DFT results

As measured, unstrained CaSe (Fm-3m) has a highest zone-centre phonon of 168 cm⁻¹ (single crystal, infrared reflection). DFT (LDA) gives rocksalt calcium monoselenide (+2.4% uniaxial strain along [111]) (remark: without LO-TO splitting) a highest optical phonon frequency at Γ of 189 cm⁻¹. In experiments on Te (P3121), the band gap is 0.33 eV. DFT-HSE06 predicts that tellurium-I has a calculated bandgap energy of 0.62 eV. DFT-PBEsol gives PtPb3Se3Te in P4/mmm a formation energy from the elements of -0.19 eV per atom. Measurements on LaTaO4 (Cmc21) find a volume of 13.70 Å³/atom (diffraction). AM05 gives LaTaO₄ (lanthanum orthotantalate) in P4̄m2 a cell volume per atom of 12.3 Å^3/atom. SevenNet-0 (machine-learned potential) gives ordered CsI₀.₅Br₀.₅ in Fm3̄m a cell volume per atom of 47.4 Å^3/atom. DFT-PBE predicts that RuB₄ (ruthenium tetraboride) in Pnnm has a density of 5.811 g cm⁻³, an average nearest-neighbor distance of 1.803 Å, an a-axis lattice constant of 4.757 Å, a b-axis lattice constant of 5.539 Å, a unit cell dimension c of 3.130 Å and a ⟨dNN⟩ (Ru site, 12-fold coordination) of 2.250 Å. DFT-PBE predicts that ordered In₀.₅Ga₀.₅Te in I222 (-4.5% biaxial strain in the (001) plane) has a wavenumber of the lowest-lying optical phonon at the Brillouin zone centre (negative if imaginary) of -34.27 cm⁻¹. When unstrained ThC (Fm-3m) is measured, the Debye temperature is 262 K (calorimetric, heat capacity). MACE-MPA-0 (machine-learned potential) predicts that ThC (thorium(IV) carbide) in Fm3̄m (on the lattice of ThN) has a vL (polycrystal) of 4.889 km/s, a polycrystalline transverse sound velocity of 2.340 km/s and a θD from the mean sound velocity of 302.1 K. DFT (LDA) predicts that IrCu₂ in I4/mmm (-0.5% biaxial strain in the (110) plane) has a calculated bandgap energy of 0.00 eV. PET-OMat-S (machine-learned potential) predicts that RbInTi₂O₆ in I4̄2m (at 4 GPa) has a cell volume per atom of 11.7 Å^3/atom. DFT-r2SCAN gives Ni₃Ag₃In₂ in R3m (at 20 GPa) a D(E) averaged from about 0.2 eV below to about 0.2 eV above EF of 0.457 states/eV per atom. DFT-PBEsol gives γ-TiCu in P4/nmm a D(E) averaged from about 0.2 eV below to about 0.2 eV above EF of 0.625 states/eV per atom and a Fermi velocity averaged over the Fermi surface of 3.774 10⁵ m/s.